{"compound": "monoclinic Ta2W3CrN6", "space_group": "#12", "method": "DFT-PBEsol", "volume [A^3/atom]": 10}
{"compound": "tetragonal BaCrO4 (barium chromate(VI))", "space_group": "#88", "method": "OFR2", "volume [A^3/atom]": 15, "measured": "BaCrO4 (Pnma): volume 15.38 Å³/atom (diffraction)"}
{"compound": "tetragonal Mg2ScZn", "space_group": "#99", "method": "DFT (r2SCAN)", "volume [A^3/atom]": 20}
{"compound": "orthorhombic V3GeO8", "space_group": "#71", "method": "DFT (r2SCAN)", "volume [A^3/atom]": 10}
{"compound": "monoclinic Rb2HOBr", "space_group": "#11", "method": "PET-OMat-S (machine-learned potential)", "volume [A^3/atom]": 28}
{"compound": "cubic CaGeO3 perovskite", "space_group": "Pm-3m", "method": "rigid-ion Morse (force field)", "volume [A^3/atom]": 11, "measured": "CaGeO3 (Pnma): volume 10.32 Å³/atom (diffraction)"}
{"compound": "hexagonal WPt3", "space_group": "#194", "method": "r²SCAN+D3(BJ)+SOC", "volume [A^3/atom]": 15}
{"compound": "orthorhombic Sc6Ir5", "space_group": "#71", "method": "r²SCAN+SOC", "volume [A^3/atom]": 18}
{"compound": "tetragonal Ir2ZnAl", "space_group": "#123", "method": "DFT-PBEsol", "volume [A^3/atom]": 13}
{"compound": "Co8In", "space_group": "I4/mmm", "method": "DFT-PBEsol", "volume [A^3/atom]": 11}
{"compound": "tetragonal La2Zr2O5Te2", "space_group": "#139", "method": "r²SCAN+D3(BJ)-ATM", "volume [A^3/atom]": 21}
{"compound": "CsRb3Ir2Cl2Br10", "space_group": "Pmm2", "method": "DFT (r2SCAN)", "volume [A^3/atom]": 32}
{"compound": "Ta5Pt", "space_group": "Cmmm", "method": "EAM (force field)", "volume [A^3/atom]": 18}
{"compound": "tetragonal LaCr2SiGeC", "space_group": "#99", "method": "MACE-MPA-0 (machine-learned potential)", "volume [A^3/atom]": 15}
{"compound": "hexagonal SrMgSi4", "space_group": "#191", "method": "DFT (r2SCAN)", "volume [A^3/atom]": 20}
{"compound": "orthorhombic Cu2ZnTiS4", "space_group": "#31", "method": "DFT-PBEsol", "volume [A^3/atom]": 19}
{"compound": "orthorhombic Sn3Si3C2", "space_group": "#25", "method": "DFT (r2SCAN)", "volume [A^3/atom]": 19}
{"compound": "monoclinic BaIn2O4", "space_group": "#11", "method": "DFT-PBEsol", "volume [A^3/atom]": 16, "measured": "BaIn2O4 (P21/c): volume 14.68 Å³/atom (diffraction)"}
{"compound": "tetragonal Ru2CuO6", "space_group": "#136", "method": "MACE-MPA-0 (machine-learned potential)", "volume [A^3/atom]": 11}
{"compound": "ScPb2BiO6", "space_group": "P21/c", "method": "hybrid DFT (HSE06)", "volume [A^3/atom]": 14}
{"compound": "tetragonal ZrTiGe2O8", "space_group": "#82", "method": "DFT (r2SCAN)", "volume [A^3/atom]": 10}
{"compound": "PtAg5", "space_group": "P4/mmm", "method": "DFT (r2SCAN)", "volume [A^3/atom]": 17}
{"compound": "hexagonal MgGa2", "space_group": "#194", "method": "PET-OMAD-S (machine-learned potential)", "volume [A^3/atom]": 18, "measured": "volume 19.01 Å³/atom (diffraction)"}
{"compound": "CsK3Hf4Te8", "space_group": "R3m", "method": "DFT (r2SCAN)", "volume [A^3/atom]": 32}
{"compound": "trigonal Ti10Sn7", "space_group": "#162", "method": "DFT (r2SCAN)", "volume [A^3/atom]": 19}
{"compound": "tetragonal Ti3Ru2Cu", "space_group": "#123", "method": "SOGGA", "volume [A^3/atom]": 14}
{"compound": "rhombohedral Au12InSi", "space_group": "#148", "method": "PBEsol+SOC", "volume [A^3/atom]": 17}
{"compound": "tetragonal Y5P4S", "space_group": "#87", "method": "DFT-PBEsol", "volume [A^3/atom]": 22}
{"compound": "Cs2CaH4", "space_group": "I4/mmm", "method": "hybrid DFT (HSE06)", "volume [A^3/atom]": 24}
{"compound": "Pd6SnTe2", "space_group": "I4mm", "method": "DFT-PBEsol", "volume [A^3/atom]": 18}
{"compound": "rhombohedral ZrTi2VN4", "space_group": "#166", "method": "DFT (r2SCAN)", "volume [A^3/atom]": 10}
{"compound": "BiGaSe3", "space_group": "P21/m", "method": "hybrid DFT (HSE06)", "volume [A^3/atom]": 31}